Formula; Space group; Case; Method; Result; measured
PdAu5Ni4; Cmmm; -; PET-OMat-S (machine-learned potential); lowest ω_opt(Γ) (< 0 if imaginary) 58.43 cm^-1; -
Mo5RhPt2; P3m1; -; MACE-MPA-0 (machine-learned potential); lowest ω_opt(Γ) (< 0 if imaginary) -58.88 cm^-1; -
Ni2GeS4; Fd-3m; -; DFT (PBEsol); lowest ω_opt(Γ) (< 0 if imaginary) 87.17 cm^-1; -
CoRhAl; F-43m; -; PET-OMat-S (machine-learned potential); lowest ω_opt(Γ) (< 0 if imaginary) 183.2 cm^-1; -
YTiPd6; Pmm2; -; DFT (PBEsol); lowest ω_opt(Γ) (< 0 if imaginary) 79.51 cm^-1; -
LaZnP; P63/mmc; -; PET-OMAD-S (machine-learned potential); lowest ω_opt(Γ) (< 0 if imaginary) 91.20 cm^-1; -
PtCuGaMg; F-43m; -; DFT (PBEsol); lowest ω_opt(Γ) (< 0 if imaginary) 95.42 cm^-1; -
ordered Mg0.25Cd0.5Hg0.25Se; P3m1; -; DFT (PBEsol); lowest ω_opt(Γ) (< 0 if imaginary) 21.48 cm^-1; -
Mg2ZrGeO6; R3; -; MACE-MPA-0 (machine-learned potential); lowest ω_opt(Γ) (< 0 if imaginary) 192.9 cm^-1; -
La2CdZnSb2O2; P-4m2; -; DFT (PBEsol); lowest ω_opt(Γ) (< 0 if imaginary) 45.50 cm^-1; -
Sr2NbIrO6; Fm-3m; -; DFT (PBEsol); "lowest ω_opt(Γ) (< 0 if imaginary) -126.6 cm^-1; mean electronic dielectric constant ε_∞ 7.655; isotropically averaged refractive index n(λ → ∞) 2.767; optical birefringence (extraordinary minus ordinary) 0.000"; -
Mg3Zn4Si2; P-62m; -; hybrid DFT (HSE06); lowest ω_opt(Γ) (< 0 if imaginary) 91.07 cm^-1; -
Ti2Fe7; Fmmm; -; PET-OMat-S (machine-learned potential); lowest ω_opt(Γ) (< 0 if imaginary) 80.79 cm^-1; -
ordered Al0.5Ga0.5N; P3m1; [0001] axis strained uniaxially by +1.2%; DFT (PBEsol); "lowest ω_opt(Γ) (< 0 if imaginary) 180.5 cm^-1; mean electronic dielectric constant ε_∞ 5.161; isotropically averaged refractive index n(λ → ∞) 2.272; optical birefringence (extraordinary minus ordinary) 0.049"; Al0.5Ga0.5N (alloy, P63mc): electronic permittivity 4.4 (film, in the basal plane, infrared ellipsometry)
Ti8Co3Cu5; P4mm; -; SevenNet-0 (machine-learned potential); lowest ω_opt(Γ) (< 0 if imaginary) -30.31 cm^-1; -
Sc3Ti5P8; R-3m; -; PET-OMat-S (machine-learned potential); lowest ω_opt(Γ) (< 0 if imaginary) 103.4 cm^-1; -